Tl2O6BrCl (R3m) was studied in r2SCAN, where its mass density equals 5.870 g/cm^3, its ⟨dNN⟩ equals 1.857 Å, its lattice parameter along the a axis equals 6.099 Å, its average distance from Cl to its 3 nearest neighbors equals 1.498 Å and its average distance from Br to its 3 nearest neighbors equals 1.666 Å.
sodium calcium tantalum nitride (NaCaTa2N4) (P2/m, No. 10) was studied in r2SCAN, where its mass density equals 8.386 g/cm^3, its ⟨dNN⟩ equals 2.210 Å, its average distance from Ca to its 6 nearest neighbors equals 2.440 Å and its average distance from Na to its 6 nearest neighbors equals 2.457 Å.
In the lab, FeSbS (P21/c) shows a density of 6.987 g/cm³ (gudmundite, X-ray) and a = 6.049, b = 5.934, c = 6.051 Å (single crystal, single-crystal X-ray diffraction, on the paper's own axes). gudmundite (FeSbS) was studied in HSE06, where its mass density equals 7.211 g/cm^3, its ⟨dNN⟩ equals 2.297 Å, its lattice parameter along the a axis equals 5.956 Å, its lattice parameter b equals 5.908 Å, its unit-cell edge length c equals 5.941 Å and its β angle of the conventional unit cell equals 112.5 deg.
cadmium zinc telluride (Cd2ZnTe3) (Cc, No. 9) was studied in HSE06, where its mass density equals 5.636 g/cm^3, its ⟨dNN⟩ equals 2.722 Å, its lattice parameter along the a axis equals 7.856 Å, its lattice parameter b equals 13.64 Å, its unit-cell edge length c equals 7.842 Å and its β angle of the conventional unit cell equals 109.3 deg.
Within r2SCAN, Ag2Sn2Si3GeTe8 (C2/m, No. 12) is found to have a mass density of 6.413 g/cm^3, a ⟨dNN⟩ of 2.929 Å, a lattice parameter along the a axis of 14.47 Å, a lattice parameter b of 8.356 Å, a unit-cell edge length c of 8.489 Å and a β angle of the conventional unit cell of 124.6 deg.
Within r2SCAN, magnesium nickel cobalt antimonide (Mg2NiCoSb2) (Ibam, No. 72) is found to have a mass density of 6.195 g/cm^3, a ⟨dNN⟩ of 2.638 Å, a lattice parameter along the a axis of 5.935 Å, a lattice parameter b of 12.31 Å, a unit-cell edge length c of 6.012 Å and an average distance from Ni to its 12 nearest neighbors of 2.774 Å.
Within r2SCAN, Si5Ge3C2 (Cm, No. 8) is found to have a mass density of 3.853 g/cm^3, a ⟨dNN⟩ of 2.039 Å, a lattice parameter along the a axis of 12.01 Å, a lattice parameter b of 3.571 Å, a unit-cell edge length c of 8.854 Å and a β angle of the conventional unit cell of 119.8 deg.
Within r2SCAN, strontium tin ruthenium oxide (Sr2SnRuO6) (C2/m, No. 12) is found to have a mass density of 6.360 g/cm^3, a ⟨dNN⟩ of 2.104 Å, a lattice parameter along the a axis of 9.792 Å, a lattice parameter b of 5.619 Å, a unit-cell edge length c of 5.711 Å and a β angle of the conventional unit cell of 125.3 deg.
Within r2SCAN, La4BiSbAsTe (P-1, No. 2) is found to have a mass density of 6.663 g/cm^3, a ⟨dNN⟩ of 3.184 Å, a lattice parameter along the a axis of 9.129 Å, a lattice parameter b of 9.148 Å, a unit-cell edge length c of 9.160 Å and an average distance from As to its 6 nearest neighbors of 3.138 Å.
aluminum gallium boride (AlGaB4) (Immm, No. 71) was studied in r2SCAN, where its mass density equals 4.353 g/cm^3, its ⟨dNN⟩ equals 1.969 Å, its average distance from Al to its 12 nearest neighbors equals 2.419 Å and its average distance from Ga to its 12 nearest neighbors equals 2.430 Å.
MgZnBiSbN4 (Pc, No. 7) was studied in HSE06, where its mass density equals 6.699 g/cm^3, its ⟨dNN⟩ equals 2.043 Å, its lattice parameter along the a axis equals 5.461 Å, its lattice parameter b equals 5.764 Å, its unit-cell edge length c equals 9.274 Å and its β angle of the conventional unit cell equals 126.0 deg.
Cu6Hf2ZrAs6 (P-31m) was studied in r2SCAN, where its mass density equals 8.337 g/cm^3, its ⟨dNN⟩ equals 2.465 Å, its lattice parameter along the a axis equals 6.809 Å, its unit-cell edge length c equals 6.345 Å, its average distance from Hf to its 6 nearest neighbors equals 2.741 Å and its average distance from Zr to its 6 nearest neighbors equals 2.764 Å.
Within r2SCAN, zirconium vanadium nitride (Zr3VN4) (Pm-3m, No. 221) (remark: not the ground state) is found to have a mass density of 6.816 g/cm^3, a ⟨dNN⟩ of 2.263 Å, a lattice parameter along the a axis of 4.526 Å, an average distance from Zr to its 6 nearest neighbors of 2.263 Å and an average distance from V to its 6 nearest neighbors of 2.263 Å.
Y2Au2ZnHg2 intermetallic (Cm, No. 8) was studied in r2SCAN, where its mass density equals 11.41 g/cm^3, its ⟨dNN⟩ equals 2.752 Å, its lattice parameter along the a axis equals 10.06 Å, its lattice parameter b equals 4.564 Å, its unit-cell edge length c equals 6.877 Å and its β angle of the conventional unit cell equals 106.8 deg.
Within PBEsol, AlGaBi2S4 (C2/m) is found to have a mass density of 6.082 g/cm^3, a ⟨dNN⟩ of 2.498 Å, a lattice parameter along the a axis of 12.21 Å, a lattice parameter b of 7.045 Å, a unit-cell edge length c of 8.418 Å and a β angle of the conventional unit cell of 104.1 deg.
La8Sb5S3 (R-3m, No. 166) was studied in r2SCAN, where its mass density equals 5.965 g/cm^3, its ⟨dNN⟩ equals 3.125 Å, its lattice parameter along the a axis equals 8.953 Å, its unit-cell edge length c equals 21.85 Å and its average distance from Sb to its 6 nearest neighbors equals 3.206 Å.